Q: What does LDA give for Co2P [Fm-3m, No. 225] (remark: without LO-TO splitting)?
A: The maximum zone-center phonon frequency (no LO-TO splitting) is 430 1/cm.

Task: estimate the PBEsol+U result for a 2D slab of ordered W0.5Mo0.5O3 (uniaxial Δa/a0 = +1.5%, with a the shortest lattice vector).
Answer: electron effective mass m* 0.32 m₀

Task: estimate the PBE+D3(BJ) result for rock-salt CaSe [Fm-3m].
Answer: atomic volume 25 Å^3/atom

Q: What does PBEsol give for Co6ZrGe6 [P6/mmm, No. 191]?
A: The E_form is -0.4 eV per atom.

Q: What does PBEsol give for Hf2SnPbO6 [P4/mmm, No. 123]?
A: The wavenumber of the lowest-lying optical phonon at the Brillouin zone centre (negative if imaginary) is -157.3 1/cm.

Task: estimate the r2SCAN result for Sr3ZrHf2O9 [P4/mmm] (-2.25% biaxial strain in the (110) plane).
Answer: atomic volume 14 Å^3/atom

Task: estimate the PBE result for ordered Ca0.5Sr0.5HfO3 [Pmm2, No. 25].
Answer: electron effective mass m* 0.65 m₀

Task: estimate the PBE+U result for HfCo3Cs2F12 [R-3m, No. 166].
Answer: E_form -3.1 eV per atom

Task: estimate the PBEsol result for Hf2BaO5 [C2/m, No. 12] (remark: doubtful).
Answer: maximum first-shell Hf–neighbour separation r_max 2.353 Å

Task: estimate the HSE06@PBE result for Ge3SSeTe [P3m1, No. 156] (-0.75% biaxial strain parallel to (11-20)).
Answer: computed lowest direct bandgap 0.875 eV

Q: What does r2SCAN give for ordered Mg0.75Zn0.25O [Pm-3m, No. 221]?
A: The electron effective mass m* is 0.30 m₀.

Task: estimate the PBEsol result for Eu3BaO4 [Pm-3m, No. 221].
Answer: largest on-site spin moment 6.721 μB

Task: estimate the SCAN result for MnCdSeTe [R3m, No. 160] (under uniaxial strain of +2% in the [0001] direction) (remark: not the ground state).
Answer: net spin moment 1.2 Bohr magnetons per atom

Q: What does PBEsol give for ordered Al0.25In0.75As [Cm, No. 8] (remark: doubtful: the gap is so narrow that the bands may be crossed or inverted)?
A: The computed lowest direct bandgap is 0.086 eV.

Task: estimate the PBEsol result for ordered Hf0.25Zr0.75O2 [Amm2, No. 38].
Answer: computed electronic band gap 4.1 eV

Task: estimate the AM05 result for Pb2ScSbO6 [Imm2, No. 44] (-1.6% biaxial strain parallel to (100)).
Answer: computed electronic band gap 2.8 eV

Task: estimate the r2SCAN result for MoW2Si6 [C2/m, No. 12] (-1% biaxial strain parallel to (010)) (remark: without LO-TO splitting).
Answer: maximum zone-center phonon frequency (no LO-TO splitting) 471 1/cm

Q: What does LDA give for rock-salt LiCl?
A: The computed lowest direct bandgap is 6.595 eV.
Measurements on it find a band gap of 9.4 eV (rock salt, mostly low-temperature values).

Q: What does PET-OMat-S (machine-learned potential) give for NbZrGeSi [R3m, No. 160]?
A: The atomic volume is 19 Å^3/atom.

Q: What does PET-OMat-S (machine-learned potential) give for Ni3PdGeSi [P3m1, No. 156]?
A: The atomic volume is 12 Å^3/atom.

Task: estimate the LDA result for TiO2-II [Pbcn].
Answer: atomic volume 10 Å^3/atom
In experiments on TiO2 (P42/mnm), the volume is 10.41 Å³/atom (diffraction).

Task: estimate the PBEsol result for CsCl-type CuY (2 GPa).
Answer: a-axis lattice constant 3.397 Å, mass density 6.458 g/cm3, average nearest-neighbour interatomic distance 2.942 Å, minimum first-shell coordination distance d_min of Cu 2.942 Å, maximum first-shell Cu–neighbour separation r_max 2.942 Å and relative change in volume ΔV/V0 -2.404 %
Experiment gives CuY (CsCl type, Pm-3m) at ambient pressure a = 3.477 Å.

Task: estimate the LDA result for AlIn5N6 [Cm, No. 8].
Answer: atomic volume 14 Å^3/atom

Q: What does PBE give for rhombohedral Cr2Se3 [R-3] (+2.4% biaxial strain in the (0001) plane)?
A: The net spin moment is 1.2 Bohr magnetons per atom.

Q: What does LDA give for SnGeTe2 [P4/mmm]?
A: The atomic volume is 28 Å^3/atom.

Q: What does SevenNet-0 (machine-learned potential) give for ordered In0.5Ga2.5P2 [R3m, No. 160]?
A: The arithmetic mean of the Voigt and Reuss shear moduli is 20.93 GPa, the E_VRH is 55.88 GPa, the second-order elastic constant C11 is 87.46 GPa, the second-order elastic constant C12 is 42.89 GPa, the second-order elastic constant C13 is 39.90 GPa and the second-order elastic constant C33 is 87.77 GPa.

Q: What does PBEsol give for Ti2SiPb [P-6m2, No. 187] (in the Ti2SiGe lattice)?
A: The computed electronic band gap is 0.0 eV.

Task: estimate the TPSS result for Pb2TiCrO6 [P4/mmm].
Answer: mean density of states in a window of roughly ±0.2 eV centred on EF 0.309 states/eV per atom, degree of spin polarisation around EF 99.99 % and largest on-site spin moment 1.965 μB

Q: What does mBJ give for SnMgS3 [P1, No. 1]?
A: The hole eff. mass (directional harmonic avg.) is 1.271 m₀.

Task: estimate the PBE result for NiTi2 [Fm-3m].
Answer: mean density of states in a window of roughly ±0.2 eV centred on EF 1.867 states/eV per atom, arithmetic mean of the Voigt and Reuss shear moduli 12.54 GPa, E_VRH 36.34 GPa, second-order elastic constant C11 152.2 GPa, second-order elastic constant C12 101.1 GPa and second-order elastic constant C44 7.45 GPa

Q: What does r2SCAN give for C54 TiSi2 [Fddd, No. 70] (6 GPa)?
A: The atomic volume is 13 Å^3/atom.
Experimentally, TiSi2 (Fddd) at ambient pressure has a volume of 14.14 Å³/atom (diffraction).

Q: What does PBE give for ordered Mg0.25Zn0.75O [P3m1, No. 156] (ε_biax = +1% in the (0001) plane, all other strains zero)?
A: The strain energy is 2.175 meV per atom and the mean in-plane stress (negative in compression) is 2.808 GPa.